Simulation summary

According to PET-OMat-S (machine-learned potential), NaCaTlSn (F-43m) has a cell volume per atom of 28.5 Å³ per atom.
At the r2SCAN+rVV10 level, C₂₀H₁₀N₄S₂ (P1̄, #2) (pressure: 3 GPa) shows a cell volume per atom of 9.5 Å³ per atom.
According to BLYP, rock salt titanium(IV) carbide has a cell volume per atom of 10.6 Å³ per atom. When TiC (Fm-3m) is measured, the volume is 10.13 Å³/atom (diffraction).
According to r²SCAN, ordered RbKAgAs₀.₅P₀.₅ (P1, #1) (P1 configuration, 67% heteroatomic pairs) has a cell volume per atom of 30.5 Å³ per atom.
At the HSE06 level, CdBe4SSe4 (R3m) shows a cell volume per atom of 18.5 Å³ per atom.
At the HSE12s level, the Sc-Zn-Al-Sn compound ScZnAlSn (Pmmm, #47) shows a cell volume per atom of 19.0 Å³ per atom.
At the PBEsol level, the Ba-Sr-Au compound BaSrAu₃ (Amm2, #38) shows a cell volume per atom of 27.9 Å³ per atom.
At the PET-OMat-S (machine-learned potential) level, FeCo₃N (iron cobalt nitride) (Pm3̄m, #221) shows a cell volume per atom of 10.4 Å³ per atom.
According to MACE-MPA-0 (machine-learned potential), the Zr-Ti-Ta-Bi compound Zr₄Ti₂TaBi (Amm2, #38) has a cell volume per atom of 20.9 Å³ per atom.
At the PBEsol level, the Nb-Pt compound NbPt₇ (Fm3̄m, #225) shows a cell volume per atom of 15.2 Å³ per atom.
At the HSEsol level, barium digermanide (P6/mmm, #191) shows a cell volume per atom of 27.3 Å³ per atom. Experimentally, BaGe2 (I41/amd) has a volume of 27.76 Å³/atom (diffraction).
According to PBEsol, the Mg-Ta-Au compound MgTaAu₆ (P4/mmm, #123) (+1.2% isotropic strain within the (100) plane) has a cell volume per atom of 17.2 Å³ per atom.
According to PET-OMat-S (machine-learned potential), the Li-Ni-In compound Li₂NiIn (F4̄3m, #216) has a cell volume per atom of 14.8 Å³ per atom.
At the r²SCAN level, antiperovskite Ba3SnO (Pm-3m) (-1.5% uniaxial strain along [001]) shows a cell volume per atom of 32.4 Å³ per atom. As measured, unstrained Ba3SnO (Pm-3m) has a volume of 32.34 Å³/atom (diffraction).
According to PBEsol, FeB2 (Pmmn) has a cell volume per atom of 7.5 Å³ per atom. When FeB2 (P6/mmm) is measured, the volume is 8.12 Å³/atom (diffraction).
At the r²SCAN level, La1 P1 Pb1 Se1 (R3m, #160) shows a cell volume per atom of 29.2 Å³ per atom.
At the HSE06 level, ordered PbS₀.₆₂₅Se₀.₁₂₅Te₀.₂₅ (P2/m, #10) (uniaxially strained by +4.5% along [001]) shows a cell volume per atom of 29.3 Å³ per atom.
At the PBEsol level, In₅Te₆ (indium telluride) (C2/m, #12) (-1.5% isotropic strain within the (010) plane) shows a cell volume per atom of 29.4 Å³ per atom.
According to PET-OMat-S (machine-learned potential), Au1 Cd2 Co2 Rh1 Ta2 (P4̄m2, #115) (+1% isotropic strain within the (110) plane) has a cell volume per atom of 16.1 Å³ per atom.
According to PBEsol, the Ta-Pd compound TaPd₈ (I4/mmm, #139) has a cell volume per atom of 14.7 Å³ per atom.
At the SevenNet-l3i5 (machine-learned potential) level, Sn₃PbO₈ (tin lead oxide) (Immm, #71) shows a cell volume per atom of 13.1 Å³ per atom.
At the r2SCAN+rVV10 level, the Nb-Ru compound Nb₂Ru (I4/mmm, #139) shows a cell volume per atom of 16.6 Å³ per atom.
According to GFN1-xTB (tight binding), cobalt disilicide (P6/mmm, #191) has a cell volume per atom of 13.3 Å³ per atom. Experimentally, CoSi2 (Fm-3m) has a volume of 12.87 Å³/atom (diffraction).
At the r2SCAN+D3(BJ)-ATM level, the Hf-Al compound Hf₃Al (Pm3̄n, #223) shows a cell volume per atom of 20.3 Å³ per atom.